Compound  Symmetry  System  Theory  Remark  Result  expt.
Ba2HfSe4  P21/m  Na substituting for Ba (site 2 of 2), 25% Na  DFT-r2SCAN  -  unit-cell edge length a 7.632 Å; b-axis lattice constant 6.771 Å; cell length c 9.272 Å; mean dopant-site bond length (CN = 6) 3.419 Å; lattice volume change on a per-atom basis -4.170 %  -
copper zinc tin selenide (Cu$_2$ZnSnSe$_4$)  I$\bar{4}$2m  Ge replacing Se (GeSe), 6.25% Ge  DFT-r2SCAN  -  unit-cell edge length a 5.673 Å; cell length c 11.48 Å; mean dopant-site bond length (CN = 4) 2.457 Å; lattice volume change on a per-atom basis -0.056 %  -
Zr$_2$NiSi$_3$  Fmmm  -  DFT-r2SCAN  -  unit-cell edge length a 7.399 Å; b-axis lattice constant 7.700 Å; cell length c 13.34 Å  -
Ba2V2O7  C2/m  Pb substituting for Ba, 1 in 6  DFT-r2SCAN  -  unit-cell edge length a 7.935 Å; b-axis lattice constant 10.03 Å; cell length c 5.031 Å; mean dopant-site bond length (CN = 6) 2.524 Å; lattice volume change on a per-atom basis -2.232 %  -
Ca3GeS4  Pmm2  Te substituting for S (next to 2 Ca and 4 Ge), 1 in 16  DFT-r2SCAN  -  unit-cell edge length a 3.999 Å; b-axis lattice constant 11.45 Å; cell length c 4.051 Å; mean dopant-site bond length (CN = 6) 2.944 Å; lattice volume change on a per-atom basis 2.032 %  -
CeTiGe  I4/mmm  -  DFT-PBEsol  -  unit-cell edge length a 3.983 Å; cell length c 15.75 Å; density ρ 6.927 g/cm^3; average nearest-neighbour interatomic distance 2.798 Å; minimum interatomic distance 2.704 Å  a = 4.149, c = 15.909 Å (polycrystal, X-ray powder diffraction)
Ag$_2$HgSnSe$_2$Te$_2$  C2  Pb replacing Ag (PbAg), 1 in 8  DFT-r2SCAN  -  unit-cell edge length a 14.15 Å; b-axis lattice constant 6.361 Å; cell length c 6.223 Å; mean dopant-site bond length (CN = 4) 3.033 Å; lattice volume change on a per-atom basis 2.356 %  -
AlB$_2$N$_3$  P6$_3$mc  In replacing Al (InAl), 25% In  DFT-r2SCAN  -  unit-cell edge length a 2.773 Å; cell length c 13.90 Å; mean dopant-site bond length (CN = 4) 2.050 Å; lattice volume change on a per-atom basis 4.283 %  -
ZrTiPd$_2$  P4/mmm  -  DFT-r2SCAN  -  unit-cell edge length a 3.102 Å; cell length c 7.078 Å; density ρ 8.583 g/cm^3; average nearest-neighbour interatomic distance 2.741 Å; minimum interatomic distance 2.657 Å  -
Sc$_2$Pd$_2$Sn  P4/mbm  -  DFT-r2SCAN  -  unit-cell edge length a 7.554 Å; cell length c 3.315 Å; density ρ 7.399 g/cm^3; average nearest-neighbour interatomic distance 2.774 Å; average distance from Sn to its 14 nearest neighbors 3.185 Å  -
Pt$_3$SnSeS$_7$  Cm  -  r²SCAN+D3(BJ)  -  unit-cell edge length a 22.51 Å; b-axis lattice constant 3.594 Å; cell length c 6.212 Å  -
Al$_2$WO$_6$  P4$_2$/mnm  -  DFT-r2SCAN  -  unit-cell edge length a 4.486 Å; cell length c 8.604 Å  -
Mn$_2$Ga$_5$  P4/mbm  vanadium replacing Mn, 1 in 12  DFT-PBEsol  -  unit-cell edge length a 8.671 Å; cell length c 2.654 Å; mean dopant-site bond length (CN = 12) 2.642 Å; lattice volume change on a per-atom basis 0.672 %  -
Hf3Zr9O4  R32  P substituting for O (next to 3 Hf and 3 Zr), 1 in 8  DFT-r2SCAN  -  unit-cell edge length a 5.664 Å; cell length c 31.63 Å; mean dopant-site bond length (CN = 6) 2.474 Å; lattice volume change on a per-atom basis 3.095 %  -
B2 cobalt monoaluminide  -  Mn replacing Al (MnAl), 3.12% Mn  DFT-PBEsol  -  unit-cell edge length a 2.823 Å; mean dopant-site bond length (CN = 8) 2.445 Å; lattice volume change on a per-atom basis 0.006 %  -
Heusler FeCo$_2$Ge  -  Cd replacing Co (CdCo), 1 in 16  DFT-r2SCAN  -  unit-cell edge length a 5.763 Å; mean dopant-site bond length (CN = 8) 2.605 Å; lattice volume change on a per-atom basis 3.145 %  -
MgZn$_5$O$_6$  P2  Cu replacing Zn (CuZn) (site 1 of 3), 1 in 10  DFT-r2SCAN  -  unit-cell edge length a 4.435 Å; b-axis lattice constant 4.612 Å; cell length c 7.271 Å; mean dopant-site bond length (CN = 4) 1.978 Å; lattice volume change on a per-atom basis -0.421 %  -
GaPSe$_4$  P$\bar{4}$2c  Si replacing Ga (SiGa), 1 in 4  r²SCAN+D3(BJ)  -  unit-cell edge length a 6.044 Å; cell length c 8.881 Å; mean dopant-site bond length (CN = 4) 2.293 Å; lattice volume change on a per-atom basis -1.976 %  -
Sr$_3$ScCrO$_6$  R$\bar{3}$c  Cl replacing O (ClO), 1 in 24  DFT-r2SCAN  not the ground state  unit-cell edge length a 9.793 Å; cell length c 10.96 Å; mean dopant-site bond length (CN = 2) 2.416 Å; lattice volume change on a per-atom basis 2.354 %  -
alpha-tungstic oxide  P4/ncc  Cd replacing W (CdW), 1 in 8  DFT-PBEsol  -  unit-cell edge length a 5.434 Å; cell length c 7.657 Å; mean dopant-site bond length (CN = 5) 2.133 Å; lattice volume change on a per-atom basis 4.280 %  -
LaIrAl$_3$  I4mm  -  DFT-PBEsol  -  unit-cell edge length a 4.278 Å; cell length c 10.82 Å  -
CaVF$_4$  I4$_1$md  -  DFT-HSE06  -  unit-cell edge length a 7.088 Å; cell length c 6.792 Å  -
magnesium aluminium oxide (MgAl$_2$O$_4$)  Cmcm  S replacing O (SO) (next to 4 Al), 6.25% S  DFT-HSE06  -  unit-cell edge length a 2.873 Å; b-axis lattice constant 9.477 Å; cell length c 9.419 Å; mean dopant-site bond length (CN = 4) 2.220 Å; lattice volume change on a per-atom basis 7.809 %  -
BaCuBSe$_3$  C2/m  -  DFT-PBEsol  -  unit-cell edge length a 11.62 Å; b-axis lattice constant 6.842 Å; cell length c 7.984 Å; density ρ 5.303 g/cm^3; average nearest-neighbour interatomic distance 2.228 Å; interaxial angle β in the conventional cell 117.7 degrees  -
Hf$_3$CSb  Cmcm  B replacing C (BC), 1 in 6  DFT-r2SCAN  -  unit-cell edge length a 3.541 Å; b-axis lattice constant 11.45 Å; cell length c 8.930 Å; mean dopant-site bond length (CN = 6) 2.352 Å; lattice volume change on a per-atom basis 0.711 %  -
In$_2$AlSb$_3$  Cmc2$_1$  -  DFT-PBEsol  -  unit-cell edge length a 5.915 Å; b-axis lattice constant 6.073 Å; cell length c 17.17 Å  -
MoPt$_2$Cu  P4/mmm  -  DFT-r2SCAN  -  unit-cell edge length a 2.766 Å; cell length c 7.474 Å  -
CsHF  C2/m  -  DFT-PBEsol  -  unit-cell edge length a 5.834 Å; b-axis lattice constant 5.834 Å; cell length c 8.523 Å  -
Zr$_3$AlN  Cmcm  -  DFT-r2SCAN  -  unit-cell edge length a 3.367 Å; b-axis lattice constant 11.56 Å; cell length c 8.993 Å  a = 3.369, b = 11.498, c = 8.982 Å (single crystal, single-crystal X-ray diffraction, on the paper's own axes)
CrMoCN  P$\bar{3}$m1  -  DFT-r2SCAN  -  unit-cell edge length a 2.777 Å; cell length c 10.93 Å  -
Na$_2$Li$_2$RuO$_4$  C2/m  Pb replacing Li (PbLi), 1 in 6  DFT-r2SCAN  not the ground state  unit-cell edge length a 10.65 Å; b-axis lattice constant 3.171 Å; cell length c 7.519 Å; mean dopant-site bond length (CN = 4) 2.248 Å; lattice volume change on a per-atom basis 6.495 %  -
In$_8$P$_5$As$_2$Sb  Amm2  Se replacing As (SeAs) (site 2 of 2), 25% Se  DFT-r2SCAN  -  unit-cell edge length a 8.572 Å; b-axis lattice constant 8.575 Å; cell length c 12.13 Å; mean dopant-site bond length (CN = 4) 2.733 Å; lattice volume change on a per-atom basis 1.301 %  -